How well do first-principles methods describe C4H15N9O12 (P-1)?

Volume. Calculations give 8.48 Å³/atom with r2SCAN+rVV10. Measurements give 8.87 Å³/atom (173 K, diffraction).